Computed values

r²SCAN+rVV10 gives K3Ni2O6Sb (C2/m) a density of 4.98 g/cm³, an energy above competing phases of -2 meV/atom and a cohesive energy of 4.30 eV/atom.
r²SCAN predicts that Mn6Nb2Ti3Zn (P-1) has an energy of formation of -0.07 eV/atom.
r²SCAN predicts that Cu3GaO6 (R3) has a density of 6.24 g/cm³, an energy above competing phases of 74 meV/atom and a cohesive energy of 4.07 eV/atom.
r²SCAN gives AsCa2CuGe2 (P3m1) a shear modulus of 35 GPa and a Young's modulus of 89 GPa.
When Sb2Te3 (rhombohedral, R-3m) is measured, the formation enthalpy is -56.5 kJ/mol, or -0.117 eV/atom (298 K). r²SCAN+rVV10 predicts that Sb2Te3 (Pnma) (no spin) has an energy of formation of -0.10 eV/atom.
GGA-PBEsol predicts that CoLuMnSi2 (P4/nmm) has a computed band gap of 0.00 eV.
r²SCAN gives Li2MgSb2Te3Ti3 (R3m) a volume of 23.4 Å³/atom.
r²SCAN predicts that S6TaV (Pm) has a volume of 18.6 Å³/atom.
Measurements on CaF2 (fluorite, Fm-3m) find a formation enthalpy of -1219.6 kJ/mol, or -4.2134 eV/atom (298 K). r²SCAN gives Ni2In-type CaF2 an energy of formation of -4.05 eV/atom.
r²SCAN+rVV10 gives Mo6SSe5Sr (Pm) a bulk modulus of 51 GPa.
r²SCAN+U predicts that Mn3O6Te(11-23) (R3) has a surface energy of 0.88 J/m2.
r²SCAN gives Co2InNi3 (P3m1) a volume of 12.7 Å³/atom.
As measured, Cl2Pb (Pnma) has a band gap of 4.86 eV (probably a direct gap, at an unstated temperature, from optical spectra, on microcrystals embedded in NaCl). As measured, Cl2Pb (orthorhombic, Pnma) has a band gap of 4.88 eV (298 K). HSE gives Cl2Pb (Fm-3m) a computed least direct gap of 5.07 eV and a computed band gap with spin-orbit coupling of 3.58 eV.
r²SCAN predicts that the (20-25) surface of Ta3O (R-3c) has a surface energy of 2.27 J/m2.
r²SCAN gives Nb3O6Y (P1) an energy of formation of -2.83 eV/atom.
r²SCAN+rVV10 gives ScPS4 (P-1) a shear modulus of 11.2 GPa and a Young's modulus of 27.6 GPa.
r²SCAN predicts that B4Ni4Sr (P4_2/n) has an energy of formation of -0.28 eV/atom.
r²SCAN+DMFT at 600 K with a fixed double counting, paramagnetic predicts that KN16Sr7Ti5V3 (P4mm) (double counting: fixed, bands: r2scan, kelvin: 600) has a paramagnet's gap by DMFT of 0.0 eV, a paramagnet's largest lasting local moment along one axis by DMFT of 0.63 μB and a largest instantaneous local moment along one axis by DMFT of 1.67 μB.
r²SCAN+rVV10 gives BiCu2InTe4 (P1) a density of 6.77 g/cm³, an energy above competing phases of 22 meV/atom and a cohesive energy of 3.17 eV/atom.
r²SCAN+U predicts that Gd2Ni2O5 (P-1) has a density of 7.35 g/cm³ and an energy above competing phases of 101 meV/atom.
r²SCAN predicts that GeO6RuSi (P-42_1m) has a net moment of 0.00 μB/atom.
r²SCAN+rVV10 predicts that TaNbSb2 (C2/m) has a volume of 21.4 Å³/atom.
r²SCAN gives the (101) surface of La2Be2GeSi (Imm2) a surface energy of 1.34 J/m2.
Experimentally, ZnSe0.5Te0.5 (alloy, F-43m) has a band gap of 2.12 eV. HSE predicts that Zn2TeSe (P-4m2) has a computed band gap of 1.98 eV.
r²SCAN+DMFT on the frontier bands at 600 K predicts that cubic perovskite BaO3V has an instantaneous local moment along one axis by DMFT on the frontier bands of 1.01 μB.
HSE predicts that AuGeP (P2_13) has a computed band gap of 0.00 eV.
r²SCAN gives Al2C (P-3) a density of 2.89 g/cm³, an energy above competing phases of 65 meV/atom, a cohesive energy of 5.04 eV/atom and a states at Fermi level of 0.13 per eV per atom.
r²SCAN gives CoMn3Ni4 (C2/m) a volume of 11.7 Å³/atom.
r²SCAN gives CaO5Ru (P6_3/mmc) a volume of 14.8 Å³/atom.
r²SCAN+rVV10 gives AlB23Si5(110) (Cm) (remark: may be polar) a surface energy of 2.57 J/m2.
r²SCAN+DMFT at 600 K with U = 4 eV, paramagnetic gives AlVBO4 (Pnma) (u: 4.0, double counting: following, bands: r2scan, kelvin: 600) a paramagnet's gap by DMFT of 3.7 eV, a paramagnet's largest lasting local moment along one axis by DMFT of 2.95 μB and a largest instantaneous local moment along one axis by DMFT of 3.02 μB.
r²SCAN+rVV10 gives AlHLiO (Cm) an energy of formation of -1.59 eV/atom.